DFT results

When monoclinic Al$_{2}$As$_{4}$Ca$_{3}$ (space group C2/c) is calculated with DFT (r2SCAN), the volume is 24.2 Å³ per atom.
We ran DFT (r2SCAN) on YNb4TcRu4 (space group R-3m) and found that its volume is 16.5 Å³ per atom.
When BaCu4Ga4 (space group I4/m) is calculated with DFT (r2SCAN), the volume is 18.1 Å³ per atom.
We ran DFT (r2SCAN) on tetragonal Fe$_{2}$LaSi$_{2}$ (space group I4/mmm) and found that its volume is 17.1 Å³ per atom.
When tetragonal In$_{2}$SrTl$_{2}$ (space group I4/mmm) is calculated with DFT (r2SCAN), the volume is 30.8 Å³ per atom.
When monoclinic KIO$_{3}$ (potassium iodate) (space group Cc) is calculated with r²SCAN+rVV10, the volume is 17.1 Å³ per atom. Measurements on KIO3 (P1) find a volume of 17.76 Å³/atom (diffraction).
When orthorhombic BaBr$_{5}$ClGa$_{2}$ (space group P2$_{1}$2$_{1}$2$_{1}$) is calculated with r²SCAN+rVV10, the volume is 30.4 Å³ per atom.
We ran DFT (r2SCAN) on cubic SeTeTi (space group F$\bar{4}$3m) and found that its volume is 25.9 Å³ per atom.
We ran DFT (r2SCAN) on hexagonal BiHgNa (space group P6$_{3}$mc) and found that its volume is 28.2 Å³ per atom.
We ran r²SCAN+rVV10 on CsHgAlTe3 (space group C2/m) and found that its volume is 37.6 Å³ per atom.
When tetragonal As$_{5}$Ca$_{2}$Cu$_{6}$ (space group I4/mmm) is calculated with DFT (r2SCAN), the volume is 17.1 Å³ per atom.
When tetragonal B$_{2}$Ni$_{2}$U (space group I4/mmm) is calculated with DFT (r2SCAN), the volume is 12.0 Å³ per atom.
When LiSbSe2 (space group P-3m1) is calculated with r²SCAN+D4, the volume is 22.8 Å³ per atom.
We ran r²SCAN+rVV10 on Na2Si2O5 (space group Pbcn) and found that its volume is 13.2 Å³ per atom. When Na2Si2O5 (P21/c) is measured, the volume is 13.64 Å³/atom (diffraction).
When tetragonal ordered In$_{0.5}$Al$_{0.5}$I$_{2}$ (space group I4$_{1}$/a) is calculated with r²SCAN+rVV10, the volume is 40.3 Å³ per atom.
We ran r²SCAN+rVV10 on monoclinic Au$_{2}$Te$_{4}$ThTl$_{2}$ (space group C2/m) and found that its volume is 30.3 Å³ per atom.